Simulation summary

PbGeP2O8 [C2/c], Si substituting for Ge, 1 in 4; hybrid DFT (HSE06); calculated widest DOS gap near the Fermi level E_F: 5.997 eV; calculated energy separation between the highest filled and lowest empty states: 5.997 eV
TiHf2S2Se4 [C2/m, monoclinic], sheet, 2 layers thick; r2SCAN+D3(BJ); CBM depth below vacuum: 5.42 eV
Al4InRh5 [P4/mmm, tetragonal]; DFT-PBEsol; density of electronic states g(E) within roughly 0.2 eV on either side of the Fermi level: 0.280 states/eV per atom; Hill-averaged shear modulus G_H: 99.58 GPa; Hill Young's modulus E_H: 256.3 GPa; C11: 351.5 GPa; C12: 111.7 GPa; C13: 146.1 GPa
Sn3Ge4 [C2/m, monoclinic]; PET-MAD-S 1.6 (machine-learned potential); bulk modulus: 50 GPa
GaCdCuS3 [Cm, monoclinic]; DFT-PBEsol; Hill-averaged shear modulus G_H: 27.75 GPa; Hill Young's modulus E_H: 74.27 GPa; ν_VRH: 0.338; aggregate compressional wave velocity V_P: 4.924 km/s; transverse sound velocity v_t of the polycrystalline aggregate: 2.436 km/s
Mo3Ti2Si3 (0 1 0) [Ibam, orthorhombic], 9.7 Å thick film; DFT (LDA); density of electronic states g(E) within roughly 0.2 eV on either side of the Fermi level: 0.768 states/eV per atom
In2Pd4Ti3 [P-3m1, trigonal]; hybrid DFT (HSE06) (remark: doubtful: it includes the strain energy of another functional's geometry); formation energy per atom: -0.67 eV per atom
Ni2CoW (1 0 0) [I4/mmm, tetragonal], 5.2 Å thick film; vdW-DF2; net spin moment: 0.20 μB per atom
GeO2 [Pna21]; MACE-MPA-0 (machine-learned potential); volume: 16.7 A^3/atom [measured: GeO2 (P42/mnm): volume 9.20 Å³/atom (diffraction)]
Ca2Ir2GeSi [P4mm], neutral Ca vacancy (14-fold site), 24-atom cell; hybrid DFT (HSE06); density of electronic states g(E) within roughly 0.4 eV on either side of the Fermi level: 0.371 states/eV per atom
Ca5P8 [C2/m, monoclinic], substitutional lanthanum impurity at the calcium site (LaCa) (site 1 of 3), on 1 of 10 sublattice sites; r2SCAN+rVV10 (remark: doubtful: it includes the strain energy of another functional's geometry); substitution energy: 0.09 eV
RuFrF6 (11-20) [R-3m, rhombohedral], 4.1 Å thick film; r2SCAN+SOC (remark: doubtful: it includes the strain energy of another functional's geometry); surface formation energy: 0.10 J/m²
TaMn2Si [Fm-3m], neutral Si vacancy, 32-atom cell, from the pure elements; DFT-PBEsol; formation enthalpy: 5.31 eV
Fe4Pt3Pd2 [C2/m]; HSE12s; calculated energy gap: 0.00 eV
TaReSi [P31m], Nb substituting for Ta, 1 in 9; DFT (r2SCAN); a: 6.830 Å; c-axis lattice parameter: 3.286 Å; average distance from the impurity site to the 11 nearest atoms: 2.799 Å; change in average atomic volume: 0.071 %
Sc4Ru2ZnGa [R-3m], Sn substituting for Zn, 1 in 4; DFT (r2SCAN); a: 4.628 Å; c-axis lattice parameter: 22.68 Å; average distance from the impurity site to the 8 nearest atoms: 2.906 Å; change in average atomic volume: 1.335 %